1. MnPd2Si (space group Cmcm): PBEsol energy of formation -0.46 eV/atom
2. Ag4Si2TeSSe4 (space group No. 26), 2/2 superlattice: r2SCAN mean electron mass 0.17 m_e
3. BaSrAu2P2 (space group I-4m2), 1 + 1 superlattice: LDA (remark: doubtful: it includes the strain energy of another functional's geometry) energy of formation -0.87 eV/atom
4. Po2Bi2S, two-dimensional (2D) nanosheet, two monolayers in the same orientation, polonium above sulfur: LDA (VWN) calculated band gap 0.32 eV
5. AgCuAs2S2 (space group No. 26), 1/1 superlattice: PBEsol volume 20.8 Å³/atom
6. Ni2Co2Mn2PtFe (space group No. 38), 1/1 superlattice: r2SCAN net moment 1.86 μB/atom
7. ZnTi3 (space group No. 221): r2SCAN volume 16.0 Å³/atom
8. MgSr3Se2S2 (space group No. 99), 2/2 superlattice: r2SCAN density 3.875 g/cm³, mean distance to the nearest neighbour 2.810 Å, lattice constant a 4.294 Å, lattice constant c 11.83 Å, mean distance from S to its 6 nearest neighbours 2.972 Å, mean distance from Se to its 6 nearest neighbours 3.050 Å
9. ScGaGeTe (space group P2/m), 1 + 1 superlattice: r2SCAN volume 23.4 Å³/atom
10. V2TaZrGe2 (space group No. 99): HSE06 density of states within about 0.4 eV of the Fermi level 0.308 states/eV per atom
11. MoP (space group Pnma): r2SCAN lattice constant a 5.719 Å, lattice constant b 3.252 Å, lattice constant c 6.246 Å, density 7.257 g/cm³, mean distance to the nearest neighbour 2.455 Å, mean distance from P to its 8 nearest neighbours 2.577 Å; vs experimental value: MoP (P-6m2): density 7.34 g/cm³
12. W2TiTa (space group No. 51), 4/4 superlattice: PBEsol energy of formation -0.01 eV/atom
13. NbSiC2 (space group No. 26): PET-MAD-S 1.6 (machine-learned potential) elastic Debye temperature 627.8 K
14. WRh2Co (space group Ama2): r2SCAN volume 13.4 Å³/atom
15. GaCoFeMn (space group No. 119), 3/3 superlattice: PET-OMat-S (machine-learned potential) volume 11.7 Å³/atom
16. SnGeSe4 (space group P2221), 4 + 4 superlattice: DD-PBE0 median energy of the optical transitions 5.443 eV
17. Sn3InAlSr2 (space group No. 8), 1/1 superlattice: rMS-RPBEl (remark: doubtful: it includes the strain energy of another functional's geometry) energy of formation -0.39 eV/atom
18. Ga2ZnIr2Co2Fe (space group No. 99), 1/1 superlattice: PBEsol bulk modulus 226 GPa
19. Au2W3Ta3 (space group No. 148), 2/2 superlattice: PBEsol density of states within about 0.4 eV of the Fermi level 0.908 states/eV per atom, shear modulus (Hill average) 95.95 GPa, Young's modulus (Hill average) 254.9 GPa, Poisson's ratio (Hill average) 0.329, longitudinal speed of sound in a polycrystal 4.490 km/s, transverse speed of sound in a polycrystal 2.269 km/s
20. AgRu4MoNb2 (space group No. 123): BLYP (remark: doubtful: it includes the strain energy of another functional's geometry) energy of formation 0.03 eV/atom
21. Sr2BaTeSeS (space group No. 1), 1/1 superlattice: r2SCAN calculated band gap 2.32 eV
22. SnGaCr2V2C2 (space group No. 156), 1/1 superlattice: PBEsol calculated band gap 0.00 eV
23. IrSn2 (space group Fm-3m): r2SCAN calculated band gap 0.00 eV; vs experimental value: band gap 0 eV (a metal, no gap)
24. TaS2, two-dimensional (2D) nanosheet, parallel bilayer, S-on-S stacking: LDA density of states within about 0.2 eV of the Fermi level 0.783 states/eV per atom
25. B2 YMg: PBEsol volume 26.6 Å³/atom; vs experimental value: volume 27.65 Å³/atom (diffraction)
26. CuAuCs2TeSe (space group No. 12), 2/2 superlattice: PBEsol calculated band gap 1.31 eV
27. GaCoMnTi (space group No. 216): PBEsol energy of formation -0.38 eV/atom
28. SrBaCs2Sb2 (space group No. 51), 2/2 superlattice: mBEEF (remark: doubtful: it includes the strain energy of another functional's geometry) energy of formation -0.91 eV/atom
29. Cd2Ag2ScLaP4 (space group No. 156), 2/2 superlattice: r2SCAN energy of formation -0.71 eV/atom
30. Ir3Nb (space group No. 194): MACE-MPA-0 (machine-learned potential) volume 15.1 Å³/atom; vs experimental value: Ir3Nb (Pm-3m): volume 14.75 Å³/atom (diffraction)
31. Al4PtRh2 (space group No. 166): r2SCAN energy of formation -1.00 eV/atom
32. RhCoNb6 (space group No. 200), 1/1 superlattice: r²SCAN+rVV10 energy of formation -0.15 eV/atom